With PET-MAD-S 1.6 (machine-learned potential), we obtain for BiHgCsF6 in P312, No. 149 a C44 of 8.75 GPa, a Poisson's ratio (Voigt–Reuss–Hill average) of 0.395, a longitudinal acoustic velocity (polycrystalline average) of 2.350 km/s, a polycrystalline shear wave velocity of 0.978 km/s and an elastic-constant Debye temperature TD of 115.2 K.

With MACE-MPA-0 (machine-learned potential), we obtain for GaZn3ScO6 in R3m, No. 160 a C44 of 41.80 GPa, a Poisson's ratio (Voigt–Reuss–Hill average) of 0.343, a longitudinal acoustic velocity (polycrystalline average) of 6.496 km/s, a polycrystalline shear wave velocity of 3.175 km/s and an elastic-constant Debye temperature TD of 463.9 K.

Calculations on InPdRuCd in F-43m, No. 216 with AM05 yield a C44 of 96.40 GPa, a Poisson's ratio (Voigt–Reuss–Hill average) of 0.324, a longitudinal acoustic velocity (polycrystalline average) of 4.714 km/s, a polycrystalline shear wave velocity of 2.408 km/s and an elastic-constant Debye temperature TD of 316.5 K.

With HSE12s, we obtain for Ru2MoNb3 in P4/mmm, No. 123 a C44 of 96.72 GPa, a Poisson's ratio (Voigt–Reuss–Hill average) of 0.304, a longitudinal acoustic velocity (polycrystalline average) of 6.388 km/s, a polycrystalline shear wave velocity of 3.392 km/s and an elastic-constant Debye temperature TD of 449.7 K.

With PET-OMAD-S (machine-learned potential), we obtain for Hg6S3SeTe2 in P3m1, No. 156 a C44 of 11.40 GPa, a Poisson's ratio (Voigt–Reuss–Hill average) of 0.376, a longitudinal acoustic velocity (polycrystalline average) of 2.886 km/s, a polycrystalline shear wave velocity of 1.286 km/s and an elastic-constant Debye temperature TD of 140.9 K.

With PBEsol, we obtain for Y4SrBa2O9 in R3, No. 146 a C44 of 36.59 GPa, a Γ-point frequency of the computational cell's topmost phonon branch of 632.3 cm⁻¹, an energy of mixing ΔE_mix (reference states: Sr3Y4O9 and Ba3Y4O9, both in space group R3) of 10.20 meV/atom, a Poisson's ratio (Voigt–Reuss–Hill average) of 0.315, a longitudinal acoustic velocity (polycrystalline average) of 5.700 km/s and a polycrystalline shear wave velocity of 2.960 km/s.

With MACE-MPA-0 (machine-learned potential), we obtain for AuY2LiO2Te2 in P-4m2, No. 115 a C44 of 21.88 GPa, a Poisson's ratio (Voigt–Reuss–Hill average) of 0.317, a longitudinal acoustic velocity (polycrystalline average) of 3.873 km/s, a polycrystalline shear wave velocity of 2.006 km/s and an elastic-constant Debye temperature TD of 245.7 K.

Calculations on BiBa in P-6m2, No. 187 with PBEsol yield a C44 of 17.08 GPa, a Poisson's ratio (Voigt–Reuss–Hill average) of 0.295, a longitudinal acoustic velocity (polycrystalline average) of 2.662 km/s, a polycrystalline shear wave velocity of 1.434 km/s and an elastic-constant Debye temperature TD of 135.2 K.

With PET-OMat-S (machine-learned potential), we obtain for Hg3Ti2Hf in P4/mmm, No. 123 a C44 of 71.71 GPa, a Poisson's ratio (Voigt–Reuss–Hill average) of 0.372, a longitudinal acoustic velocity (polycrystalline average) of 3.449 km/s, a polycrystalline shear wave velocity of 1.556 km/s and an elastic-constant Debye temperature TD of 193.6 K.

With PET-OMAD-S (machine-learned potential), we obtain for Ga2In5Sb7 in R3m, No. 160 a C44 of 19.21 GPa, a Poisson's ratio (Voigt–Reuss–Hill average) of 0.284, an empirically predicted hardness HV of 3.220 GPa, a longitudinal acoustic velocity (polycrystalline average) of 3.538 km/s, a polycrystalline shear wave velocity of 1.942 km/s and an elastic-constant Debye temperature TD of 201.3 K.

With SevenNet-0+D3(BJ) (machine-learned potential), we obtain for ZrTeHI in R3m, No. 160 a C44 of 11.23 GPa and a Poisson's ratio (Voigt–Reuss–Hill average) of 0.279.

With PBEsol, we obtain for In4PAsN2 in P-42m, No. 111 a C44 of 38.14 GPa, a Poisson's ratio (Voigt–Reuss–Hill average) of 0.340, an empirically predicted hardness HV of 4.685 GPa, a longitudinal acoustic velocity (polycrystalline average) of 4.628 km/s, a polycrystalline shear wave velocity of 2.277 km/s and an elastic-constant Debye temperature TD of 277.8 K.

Calculations on Al2In3P3N2 in R3m, No. 160 with PET-OMat-S+D3(BJ) (machine-learned potential) yield a C44 of 26.18 GPa, a Poisson's ratio (Voigt–Reuss–Hill average) of 0.352, an empirically predicted hardness HV of 4.223 GPa, a longitudinal acoustic velocity (polycrystalline average) of 5.206 km/s, a polycrystalline shear wave velocity of 2.489 km/s and an elastic-constant Debye temperature TD of 311.7 K.

Calculations on AgYSi in P6_3mc, No. 186 with PET-OMAD-S (machine-learned potential) yield a C44 of 63.81 GPa, a Poisson's ratio (Voigt–Reuss–Hill average) of 0.258, a longitudinal acoustic velocity (polycrystalline average) of 5.048 km/s, a polycrystalline shear wave velocity of 2.884 km/s and an elastic-constant Debye temperature TD of 353.0 K.

As measured, TiPbO3 (P4mm) has a C44 of 69 GPa (tetragonal) and a Debye temperature of 337 K (polycrystal, calorimetric, specific heat). Calculations on tetragonal TiPbO3 in P4mm, No. 99 with PBEsol yield a C44 of 56.51 GPa, a polycrystalline shear wave velocity of 2.422 km/s and an elastic-constant Debye temperature TD of 344.5 K.

With PET-OMat-S (machine-learned potential), we obtain for Sr4N2HI in R-3m a C44 of 23.03 GPa, a Poisson's ratio (Voigt–Reuss–Hill average) of 0.207, a longitudinal acoustic velocity (polycrystalline average) of 4.067 km/s, a polycrystalline shear wave velocity of 2.471 km/s and an elastic-constant Debye temperature TD of 282.7 K.

With PET-MAD-S 1.6 (machine-learned potential), we obtain for GaIn4N5 in I-4, No. 82 a C44 of 95.48 GPa, a Poisson's ratio (Voigt–Reuss–Hill average) of 0.314, an empirically predicted hardness HV of 9.428 GPa, a longitudinal acoustic velocity (polycrystalline average) of 5.820 km/s, a polycrystalline shear wave velocity of 3.033 km/s and an elastic-constant Debye temperature TD of 412.9 K.

With MACE-MPA-0 (machine-learned potential), we obtain for KNaCu2Te2 in P-3m1 a C44 of 8.77 GPa, a Poisson's ratio (Voigt–Reuss–Hill average) of 0.268, a longitudinal acoustic velocity (polycrystalline average) of 3.336 km/s, a polycrystalline shear wave velocity of 1.877 km/s and an elastic-constant Debye temperature TD of 206.1 K.

Calculations on CuIr in R-3m, No. 166 with MACE-MPA-0 (machine-learned potential) yield a C44 of 71.01 GPa, a Poisson's ratio (Voigt–Reuss–Hill average) of 0.329, a longitudinal acoustic velocity (polycrystalline average) of 4.863 km/s, a polycrystalline shear wave velocity of 2.455 km/s and an elastic-constant Debye temperature TD of 345.2 K.

Calculations on Ag2CaSr in Fm-3m, No. 225 with HSE06 yield a C44 of 13.50 GPa, a Poisson's ratio (Voigt–Reuss–Hill average) of 0.301, a longitudinal acoustic velocity (polycrystalline average) of 3.112 km/s, a polycrystalline shear wave velocity of 1.660 km/s and an elastic-constant Debye temperature TD of 180.1 K.

Calculations on RhSrGe3 in I4mm, No. 107 with SevenNet-0 (machine-learned potential) yield a C44 of 12.40 GPa, a Poisson's ratio (Voigt–Reuss–Hill average) of 0.417, a longitudinal acoustic velocity (polycrystalline average) of 3.815 km/s, a polycrystalline shear wave velocity of 1.437 km/s and an elastic-constant Debye temperature TD of 176.5 K.

With PET-OMAD-S (machine-learned potential), we obtain for B4PBiSb2 in R3m, No. 160 a C44 of 56.08 GPa, a Poisson's ratio (Voigt–Reuss–Hill average) of 0.233, a longitudinal acoustic velocity (polycrystalline average) of 5.422 km/s, a polycrystalline shear wave velocity of 3.201 km/s and an elastic-constant Debye temperature TD of 413.0 K.

With PBEsol, we obtain for ZrAg3NaS4 in P-43m, No. 215 a C44 of 10.16 GPa, a Poisson's ratio (Voigt–Reuss–Hill average) of 0.336, a longitudinal acoustic velocity (polycrystalline average) of 3.706 km/s, a polycrystalline shear wave velocity of 1.841 km/s and an elastic-constant Debye temperature TD of 212.3 K.

Calculations on Mo2RhAl9 in P312 with PET-MAD-S 1.6 (machine-learned potential) yield a C44 of 89.14 GPa, a Poisson's ratio (Voigt–Reuss–Hill average) of 0.246, a longitudinal acoustic velocity (polycrystalline average) of 6.607 km/s, a polycrystalline shear wave velocity of 3.836 km/s and an elastic-constant Debye temperature TD of 514.1 K.

With PET-OMat-S (machine-learned potential), we obtain for CaCu2Ag2 in I4/mmm a C44 of 23.05 GPa, a Poisson's ratio (Voigt–Reuss–Hill average) of 0.385, a longitudinal acoustic velocity (polycrystalline average) of 3.666 km/s, a polycrystalline shear wave velocity of 1.587 km/s and an elastic-constant Debye temperature TD of 199.2 K.

Calculations on Ca2AgInTe4 in I-42m with LDA yield a C44 of -3.04 GPa.

With PET-OMat-S+D3(BJ) (machine-learned potential), we obtain for YScIn2N4 in I4/mmm a C44 of 111.7 GPa, a Poisson's ratio (Voigt–Reuss–Hill average) of 0.232, a longitudinal acoustic velocity (polycrystalline average) of 6.829 km/s, a polycrystalline shear wave velocity of 4.036 km/s and an elastic-constant Debye temperature TD of 568.3 K.

Calculations on PdYP in P6_3/mmc, No. 194 with HSE06 yield a C44 of 44.68 GPa, a Poisson's ratio (Voigt–Reuss–Hill average) of 0.316, a longitudinal acoustic velocity (polycrystalline average) of 5.320 km/s, a polycrystalline shear wave velocity of 2.758 km/s and an elastic-constant Debye temperature TD of 346.6 K.

Calculations on VTa2Mo in P4/mmm with PET-MAD-S 1.6 (machine-learned potential) yield a C44 of 59.03 GPa, a Poisson's ratio (Voigt–Reuss–Hill average) of 0.336, a longitudinal acoustic velocity (polycrystalline average) of 4.363 km/s, a polycrystalline shear wave velocity of 2.167 km/s and an elastic-constant Debye temperature TD of 285.0 K.

Calculations on HfIrSn in F-43m with PBEsol yield a C44 of 43.05 GPa, a Poisson's ratio (Voigt–Reuss–Hill average) of 0.365, a longitudinal acoustic velocity (polycrystalline average) of 4.149 km/s, a polycrystalline shear wave velocity of 1.913 km/s and an elastic-constant Debye temperature TD of 233.5 K.

Calculations on Al2TiSi in I-4m2, No. 119 with MACE-MPA-0 (machine-learned potential) yield a C44 of 92.36 GPa, a Poisson's ratio (Voigt–Reuss–Hill average) of 0.210, a longitudinal acoustic velocity (polycrystalline average) of 7.972 km/s, a polycrystalline shear wave velocity of 4.829 km/s and an elastic-constant Debye temperature TD of 646.8 K.

With HSE06, we obtain for Cu2AgI4 in P-42m, No. 111 a C44 of 8.59 GPa, a Poisson's ratio (Voigt–Reuss–Hill average) of 0.358, a longitudinal acoustic velocity (polycrystalline average) of 2.291 km/s, a polycrystalline shear wave velocity of 1.077 km/s and an elastic-constant Debye temperature TD of 112.3 K.